Computed values

When Cs2CuMnBr6 [Cmc21, no. 36] is calculated with r2SCAN+U+rVV10, the volume is 30 Å³ per atom.
We ran r2SCAN+D4 on (PCl3)(P4O9) [Cm] and found that its volume is 19 Å³ per atom.
We ran r²SCAN on K2FeH5 [C2/m, no. 12] and found that its volume is 14 Å³ per atom.
When Ta3VTe2 [Pmma, no. 51] (non-spin-polarized) is calculated with r2SCAN+rVV10, the volume is 21 Å³ per atom.
We ran r²SCAN on Ti4Re3Cu [Im-3m] and found that its volume is 15 Å³ per atom.
In experiments on Na2Sb2(C2O4)F6 (C2/c), the volume is 13.81 Å³/atom (diffraction). When Na2Sb2(C2O4)F6 [C2/c, no. 15] is calculated with r2SCAN+rVV10, the volume is 13 Å³ per atom.
When CsSr2Cr2F11 [I4/mmm, no. 139] is calculated with r2SCAN+U, the volume is 16 Å³ per atom.
When BaCuScS3 [Cmcm, no. 63] is calculated with HSEsol, the volume is 21 Å³ per atom.